First-principles data

According to AM05, CdZn3Te4 (space group R3m) has a V/N of 29.8 Å³ per atom.

At the SOGGA level, CuIn2SbSe2 (space group I-4m2) shows a Voigt–Reuss–Hill shear modulus of 18.96 GPa, a VRH-averaged elastic modulus E of 51.09 GPa, a C11 of 90.87 GPa, a C12 of 33.45 GPa, a C13 of 47.83 GPa and a C33 of 64.35 GPa.

According to r2SCAN meta-GGA, ScAl5N6 (space group P31m) has a calculated electronic band gap of 4.37 eV.

According to HSE06+D3, MgCaAsCl (space group R3̄m) (at 6 GPa) has a change in cell volume of -13.24 %.

At the M11 level, sodium lithium phosphide (NaLi₂P) (space group R3m) shows a calculated Eg^dir of 5.073 eV.

According to PET-MAD-S 1.6 (machine-learned potential), the Y-Sc compound Y₄Sc (space group I4/m) has a Voigt–Reuss–Hill shear modulus of 15.55 GPa, a VRH-averaged elastic modulus E of 40.91 GPa, a C11 of 53.21 GPa, a C12 of 25.58 GPa, a C13 of 31.86 GPa and a C33 of 48.35 GPa.

According to M06, marcasite-type osmium diphosphide (space group Pnnm) has a calculated electronic band gap of 2.13 eV. In experiments on it, the optical gap is 1.2 eV (at 300 K, by optical reflectance, on a polycrystal).

According to r2SCAN meta-GGA, silver hafnium niobium oxide (AgHfNbO₅) (space group C2/c) has a V/N of 15.7 Å³ per atom.